Simulation summary

NiPS3 in C2/m, (001) biaxial strain, ε = +0.5% | SCAN | largest local spin magnetic moment μ_spin: 1.379 Bohr magnetons [experiment: unstrained NiPS3 (monoclinic layered honeycomb, C2/m): ordered moment = 1.05 μB (for Ni, quoted from earlier experiment)]
WSSe in P-6m2, -3% biaxial strain in the (0001) plane | PBE0 | calculated energy band gap: 2.09 eV [experiment: WSSe (P3m1): optical gap = 1.84 eV (film, 1 layer, photoluminescence band centre)]
SnPt3Se8 in C2/m | PBE+D3(BJ) | formation energy: -0.38 eV atom⁻¹
Cu2NiSe3 in P-6m2 | PBE | lattice parameter along the a axis: 3.994 Å | cell length c: 17.36 Å | mass density: 5.854 g/cm3 | mean nearest-neighbour distance: 2.368 Å | smallest first-neighbour distance of selenium: 2.306 Å | longest Se–neighbour distance in the first coordination sphere: 2.492 Å
orthorhombic BaTiO3 | PBEsol | min. optical phonon freq. at Γ (imag. as negative): -73.70 cm^-1 | average high-frequency dielectric constant: 6.135 | orientationally averaged refractive index in the long-wavelength limit: 2.477 [experiment: refractive index = 2.395 (orthorhombic, at 589 nm, least principal value); BaTiO3 (P4mm): electronic permittivity = 5.76 (approximate, square of visible refractive index 2.4)]
Zr3W3Zn4 in Amm2 | PET-OMAD-S (machine-learned potential) | min. optical phonon freq. at Γ (imag. as negative): -26.42 cm^-1
Ta3Mo3Ga2C4 in P3m1 | PBEsol | V/N: 12.5 Å^3/atom
Y2ScInN4 in Cm, (001) biaxial strain, ε = +2% | PET-OMAD-S (machine-learned potential) | elastic strain energy: 9.622 meV per atom | mean in-plane stress (negative in compression): 5.548 GPa
K2CdSe2O6 in R-3m | LDA | mass density: 4.397 g/cm3 | mean nearest-neighbour distance: 1.937 Å | lattice parameter along the a axis: 5.622 Å | cell length c: 18.40 Å | mean K-site bond distance (CN = 9): 2.889 Å [experiment: a = 5.697, c = 18.949 Å (298 K, diffraction)]
LaPbAlZrO6 in F-43m, cell parameters taken from LaPbAlTiO6 | r2SCAN | mean nearest-neighbour distance: 2.036 Å | mean Zr-site bond distance (CN = 6): 2.022 Å
WTaSe2Te2 in P-6m2 | PBE | N(E) within ~0.2 eV of EF: 0.537 states/eV per atom
Ru2Rh3Co3 in P3m1 | WC | N(E) within ~0.2 eV of EF: 1.252 states/eV per atom | electron spin polarization in an energy window around EF: -19.39 % | largest local spin magnetic moment μ_spin: 1.804 Bohr magnetons
TaNbS5 in I4mm | LDA | N(E) within ~0.2 eV of EF: 0.444 states/eV per atom
SrPbTi2O6 in P4/mmm, -3% uniaxial strain along [001], other dimensions held | PBE (remark: doubtful) | hole effective mass (harmonic mean over directions): 1.701 m_e
Zn2Cd3Sn3O8 in P4mm | r2SCAN+D3(BJ) | N(E) within ~0.4 eV of EF: 0.172 states/eV per atom
Mg4Te3Se in P-43m | PBE (remark: without LO-TO splitting) | top zone-centre optical mode: 282 cm^-1
AuScBr4 in C2/m | PET-OMat-S+D3(BJ) (machine-learned potential) | min. optical phonon freq. at Γ (imag. as negative): -42.55 cm^-1
SrTiO3 in P4mm | rigid-ion Morse (force field) | energy difference ΔE with respect to the Amm2 phase: 0.00 meV per atom
RhIr3O8 in Cmmm | LDA | V/N: 10.3 Å^3/atom
MgGa2P2 in R-3m | MACE-MPA-0 (machine-learned potential) | B0: 71 GPa
Ti3Ta2Co4Cu in P4mm | MACE-MPA-0 (machine-learned potential) (remark: doubtful: it relaxed to a cell whose proportions differ from the given one's by over 8%) | V/N: 13.8 Å^3/atom
MoReTe4 in Cm | r2SCAN+D3(BJ) | lattice parameter along the a axis: 14.72 Å | lattice constant b: 3.407 Å | cell length c: 6.250 Å | mass density: 8.528 g/cm3 | mean nearest-neighbour distance: 2.686 Å | β (conventional cell): 100.0 degrees
MgZn3O4 in Cm | PBE | electron effective mass m*: 0.21 m_e
Pb2ScTaO6 in Amm2 | PBE | V/N: 14.2 Å^3/atom